DFT results

DFT-HSE06 run on Cu2In2TeS3 [C2] finished: computed least direct gap = 1.04 eV
r²SCAN+rVV10 run on tetragonal Ag2ZnGeTe4 [I-4] finished: computed least direct gap = 0.43 eV
DFT-HSE06 run on Mg2SeS [P-4m2] finished: computed least direct gap = 3.83 eV
DFT-HSE06 run on monoclinic Sn3S4 [C2/m] finished: computed least direct gap = 0.74 eV
DFT-HSE06 run on B3 zinc oxide finished: computed least direct gap = 2.40 eV; vs expt.: band gap 3.27 eV (zinc blende)
DFT-HSE06 run on monoclinic mercury(II) arsenate [P21/c] finished: computed least direct gap = 2.77 eV
DFT-HSE06 run on Hf3SnO8 [P2] finished: computed least direct gap = 5.70 eV
DFT-HSE06 run on Rb2SnAs2 [Ibam] finished: computed least direct gap = 1.87 eV
r²SCAN+U run on triclinic BiMnVO5 [P-1] finished: computed least direct gap = 2.20 eV; vs expt.: band gap 1.8 eV (powder, diffuse reflectance)
DFT-HSE06 run on stannite Ag2CdGeSe4 finished: computed least direct gap = 0.87 eV
DFT-HSE06 run on Ba2Ag2ThSe5 [C2/m] finished: computed least direct gap = 1.96 eV
DFT-HSE06 run on stannite-type Cu2CdSiTe4 finished: computed least direct gap = 1.28 eV
DFT-HSE06 run on In2O3 [Pnma] finished: computed least direct gap = 1.84 eV, computed band gap with spin-orbit coupling = 1.71 eV; vs expt.: In2O3 (Ia-3): band gap 2.93 eV (single crystal, photoelectron spectroscopy); In2O3 (cubic, Ia-3): band gap 2.8 eV
DFT-HSE06 run on orthorhombic La3GaSe6 [Cmc21] finished: computed least direct gap = 2.52 eV
DFT-HSE06 run on VBO4 [I-4] finished: computed least direct gap = 4.50 eV
DFT-HSE06 run on hexagonal RaGa2O4 [P63] finished: computed least direct gap = 4.60 eV